Calculated properties

Q: What does the study of adsorption in the RPA (on RPBE's orbitals and structures) give for the (0001) surface of TaRu3 (space group P63/mmc) (sites: 2)?
A: The energy of CO on one atom less that at its best other site, in the RPA is 0.04 eV.

Q: What does r2SCAN+rVV10 give for tetragonal BaPtBi₂ (space group P4/nmm)?
A: The volume is 31.1 Å³ per atom.

Q: What does r2SCAN give for MnGe (space group P213)?
A: The energy of the cheapest swap of two unlike atoms is 1.63 eV.

Task: estimate the r2SCAN result for a B interstitial defect (Bᵢ) in beta-Nb₂C (space group P3̄1m).
Answer: binding energy of one added B atom 0.99 eV, volume that one added B atom takes up 4.1 Å³ and change of the cell's net moment with one B atom added 0.00 μB

Task: estimate the r2SCAN+rVV10 result for Sb8Se9S3 (space group P-1).
Answer: net moment 0.00 μB per atom

Q: What does HSE06 give for tetragonal Gd₂O₂Te (space group I4/mmm)?
A: The calculated band gap is 2.00 eV.

Q: What does r2SCAN+rVV10 give for Ba2Ga3Ge (space group P-6m2)?
A: The net moment is 0.00 μB per atom.

Q: What does r2SCAN give for the (100) face of triclinic K₂MgMoO₂(AsO₄)₂ (space group P1) (on: cation) (remark: with the H2O split)?
A: The adsorption energy of H2O on a metal or metalloid ion is -3.21 eV.

Task: estimate the r2SCAN+rVV10, against HSE06's band edges result for Se-site Sb (Sb_Se) in monoclinic Mg₂HgSe₃ (space group Cc).
Answer: defect's acceptor level, above the valence-band top 1.28 eV, defect's deepest level, from the nearer band edge 0.92 eV, peak of the defect's emission 0.51 eV and defect's classical barrier to capture 0.16 eV

Q: What does r2SCAN give for a neutral N monovacancy (V_N) in hexagonal Ba₃FeN₃ (space group P6₃/m) (N-rich)?
A: The defect formation energy is 2.50 eV.

Q: What does r2SCAN give for a neutral O monovacancy (V_O) in monoclinic Ca₃MoO₆ (space group P2₁/c) (O-rich)?
A: The defect formation energy is 4.83 eV.

Task: estimate the r2SCAN result for monoclinic Ba₈Zn₇Mo(CO₃)₈F₁₆ (space group Pm).
Answer: volume 12.6 Å³ per atom

Q: What does r2SCAN give for the (001) face of monoclinic Pd₇Au₅ (space group C2/m)?
A: The surface energy is 1.20 J/m².

Q: What does r2SCAN give for cristobalite-type BAsO4 (space group I-4)?
A: The volume is 11.4 Å³ per atom.
In the lab, it shows a volume of 11.26 Å³/atom (diffraction).

Q: What does r2SCAN give for cubic Zr₃Ni₆Al₂ (space group Im3̄m)?
A: The shear modulus is 82 GPa and the Young's modulus is 209 GPa.

Task: estimate the RPBE result for the (114) face of tetragonal TaPt₁₂Sn₃ (space group P4/mmm).
Answer: adsorption energy of O by RPBE -0.29 eV, adsorption energy of C by RPBE 2.46 eV and adsorption energy of C less that of O by RPBE 2.75 eV

Q: What does r2SCAN give for Ba6Pt2Zn (space group P-31m)?
A: The volume is 46.9 Å³ per atom.

Task: estimate the r2SCAN result for CuAu II.
Answer: density 14.87 g/cm³, energy above competing phases -4 meV/atom, cohesive energy 3.71 eV/atom and states at Fermi level 0.26 per eV per atom
Measurements on CuAu (tetra-auricupride, P4/mmm) find a density of 15.03 g/cm³.

Task: estimate the r2SCAN+rVV10 result for orthorhombic ordered Mg₀.₅Cd₀.₂₅Zn₀.₂₅S (space group Pmn2₁).
Answer: volume 22.3 Å³ per atom

Q: What does RPBE give for the (110) face of Heusler Co₂FeGe (space group Fm3̄m)?
A: The adsorption energy of H by RPBE is -0.56 eV, the adsorption energy of OH by RPBE is -0.14 eV and the adsorption energy of H less that of OH by RPBE is -0.42 eV.

Q: What does r2SCAN+rVV10 give for the (101̄1) face of NiAs-type VP?
A: The surface energy is 2.29 J/m².

Task: estimate the r2SCAN+rVV10 result for tetragonal Tb₂AuSb₄ (space group P4̄m2).
Answer: energy of formation -0.83 eV per atom

Task: estimate the r2SCAN result for the (100) face of tetragonal CaPd₄Sb₂ (space group P4₂/mnm).
Answer: work function 3.24 eV

Q: What does HSE06 give for monoclinic Bi₂(TeO₃)₃ (space group P2₁/c)?
A: The calculated band gap is 4.28 eV.

Task: estimate the r2SCAN result for orthorhombic TiFe₂Co₅ (space group Pbam).
Answer: shear modulus 79 GPa and Young's modulus 207 GPa

Q: What does DD-r2SCANH with spin-orbit coupling give for orthorhombic Tl₂TiO₃ (space group Pnma)?
A: The calculated band gap is 3.34 eV.

Task: estimate the r2SCAN result for the (001) face of orthorhombic La₃Pt₂Si₃ (space group Cmcm).
Answer: surface energy 1.05 J/m²

Q: What does r2SCAN give for Ti2Si3 (space group Pmmn)?
A: The energy of formation is -0.64 eV per atom.

Q: What does r2SCAN give for the (100) face of cubic Ce₂Ni₂₁B₆ (space group Fm3̄m) (no spin)?
A: The surface energy is 2.20 J/m².

Q: What does r2SCAN give for hexagonal Sr₃WN₃ (space group P6₃/m)?
A: The shear modulus is 33 GPa and the Young's modulus is 84 GPa.

Q: What does r2SCAN give for NdNi2Si (space group Cmcm)?
A: The bulk modulus is 123 GPa.

Task: estimate the r2SCAN+U result for monoclinic Na₂CrF₄ (space group P2₁/c) (remark: the magnetic order is undecided).
Answer: net moment 0.57 μB per atom